argutite (GeO2), external pressure of 6 GPa
functional: HSE06@PBE
theoretical smallest valence-to-conduction band gap at the same k-point: 3.756 eV
lab value: GeO2 (rutile, P42/mnm) at ambient pressure: band gap = 4.68 eV

AsSI (space group Pnma, no. 62), -1% biaxial strain parallel to (001)
functional: PBE0@PBE
theoretical smallest valence-to-conduction band gap at the same k-point: 2.968 eV

BaSrHf2O6 (space group P4/mmm, no. 123), external pressure of 12 GPa
functional: rVV10
theoretical smallest valence-to-conduction band gap at the same k-point: 3.992 eV

ordered Zr0.5Ti0.5O2 (space group C2/m, no. 12), -1.5% biaxial strain parallel to (001)
functional: r²SCAN
theoretical smallest valence-to-conduction band gap at the same k-point: 3.502 eV
lab value: unstrained Zr0.5Ti0.5O2 (alloy, Pbcn): band gap = 3.65 eV (diffuse reflectance at room temperature)

Janus SnSSe (space group P3m1), +2.4% biaxial strain in the (0001) plane
functional: HSE06@PBE
theoretical smallest valence-to-conduction band gap at the same k-point: 1.317 eV

ordered Ga0.75Al0.25N (space group P3m1, no. 156), under uniaxial strain of -1.5% in the [0001] direction
functional: HSE06@PBE
theoretical smallest valence-to-conduction band gap at the same k-point: 3.534 eV
lab value: Ga0.75Al0.25N (alloy, P63mc): band gap = 3.95 eV (film, 106 nm, 300 K, spectroscopic ellipsometry)

ordered Ge2.5Si0.5N4 (space group Pm, no. 6)
functional: HSE06@PBE
theoretical smallest valence-to-conduction band gap at the same k-point: 3.727 eV

stannite CuZn2GaS4, under uniaxial strain of -0.75% in the [001] direction
functional: SCAN
theoretical smallest valence-to-conduction band gap at the same k-point: 1.750 eV

MgSiN2 (space group P3m1), +1.5% biaxial strain in the (0001) plane, other dimensions held
functional: GGA-PBE
theoretical smallest valence-to-conduction band gap at the same k-point: 1.333 eV
lab value: MgSiN2 (Pna21): smallest direct gap = 6.35 eV (film, optical transmittance)

MoSeTe (space group P-6m2, no. 187), strained +1.5% in shear between [11-20] and [0001]
functional: HSE06@PBE
theoretical smallest valence-to-conduction band gap at the same k-point: 0.798 eV

TiZr2O6 (space group P-3m1), on the lattice of HfZr2O6
functional: rSCAN
theoretical smallest valence-to-conduction band gap at the same k-point: 2.325 eV

half-Heusler TiCoAs (space group F-43m)
functional: HSE
theoretical smallest valence-to-conduction band gap at the same k-point: 2.796 eV

Ruddlesden-Popper Sr2SnO4 (space group I4/mmm, no. 139)
functional: PBE+D3
theoretical smallest valence-to-conduction band gap at the same k-point: 3.187 eV
lab value: Sr2SnO4 (Cmce): optical gap = 4.6 eV (roughly, at an unstated temperature, by optical absorption)

A-type Lu2O3 (space group P-3m1), -1.5% biaxial strain in the (0001) plane
functional: PW91
theoretical smallest valence-to-conduction band gap at the same k-point: 3.976 eV
lab value: unstrained Lu2O3 (Ia-3): band gap = 5.5 eV

Ga2Al4SbAs5 (space group P3m1, no. 156)
functional: HSE
theoretical smallest valence-to-conduction band gap at the same k-point: 0.735 eV

HgZn3S2Se2 (space group Cm), +1.5% uniaxial strain along [100], other dimensions held
functional: vdW-DF
theoretical smallest valence-to-conduction band gap at the same k-point: 0.643 eV